DFT results

Within MACE-MPA-0 (machine-learned potential), SrMg2Y [P4/mmm] is found to have an average volume per atom of 31.5 Å3/atom.
Ir2ZnGe [Fm-3m] was studied in r2SCAN, where its average volume per atom equals 13.8 Å3/atom.
ordered HgS0.5Se0.5 [I-42d] was studied in r2SCAN, where its average volume per atom equals 27.7 Å3/atom.
PtNi2Al3 [P4/mmm] was studied in GAM, where its average volume per atom equals 13.0 Å3/atom.
Mg2SiGe2 [Cm] was studied in HSE06, where its average volume per atom equals 21.1 Å3/atom.
Sr2CaPbTe4 [P2/m] (+1.5% uniaxial strain along [001]) was studied in r2SCAN, where its average volume per atom equals 36.1 Å3/atom.
CuNbO3 [C2/m] ((001)-plane biaxial strain: -1%) was studied in r2SCAN, where its average volume per atom equals 13.5 Å3/atom. When unstrained CuNbO3 (C2/m) is measured, the volume is 13.54 Å³/atom (diffraction).
MoZrCrRu [P4mm] was studied in WC, where its average volume per atom equals 15.3 Å3/atom.
BaLaAgS3 [Cmcm] (+1.5% uniaxial strain along [001]) was studied in vdW-DF-C09, where its average volume per atom equals 25.4 Å3/atom.
Mo3S2SeTe3 [Cm] (under 4 GPa) was studied in PET-OMAD-S+D3(BJ) (machine-learned potential), where its average volume per atom equals 18.9 Å3/atom.
Ag2ZrCl6 [R-3] ((0001)-plane biaxial strain: +2%) was studied in PET-MAD-S 1.6+D3(BJ) (machine-learned potential), where its average volume per atom equals 25.0 Å3/atom.
Within N12, Na2BaSrSb2 [P-4m2] is found to have an average volume per atom of 38.4 Å3/atom.
Within PBEsol, AuInAt4 [I-4] is found to have an average volume per atom of 41.5 Å3/atom.
Within PBEsol, ordered Cd0.75Zn0.25O [Pm] is found to have an average volume per atom of 14.9 Å3/atom.
Within HSE06, BaMgPt2In [F222] is found to have an average volume per atom of 23.5 Å3/atom.
Be2Zn5S5Te2 [R3m] was studied in PBEsol, where its average volume per atom equals 20.1 Å3/atom.
Ca2PtAuN [P4/mmm] was studied in r2SCAN+rVV10, where its average volume per atom equals 18.9 Å3/atom.
V5FeRu2 [Cmmm] was studied in HSE12, where its average volume per atom equals 12.6 Å3/atom.
Within PBEsol, CuIn4AlS8 [P-42m] is found to have an average volume per atom of 23.5 Å3/atom.
TaN [P-62m] (under 6 GPa) was studied in PET-MAD-S 1.6 (machine-learned potential), where its average volume per atom equals 11.2 Å3/atom. As measured, TaN (P-62m) at ambient pressure has a volume of 11.34 Å³/atom (diffraction).
NbF2Cl2 [P2/c] (under 4.5 GPa) was studied in rVV10, where its average volume per atom equals 17.4 Å3/atom.
Within r2SCAN+rVV10, NbPt2Ni [C2/m] is found to have an average volume per atom of 14.5 Å3/atom.
Sc5Rh [C2/m] was studied in r2SCAN, where its average volume per atom equals 22.1 Å3/atom.
Within PBEsol, BaB2ZrS3O3 [P1] is found to have an average volume per atom of 17.3 Å3/atom.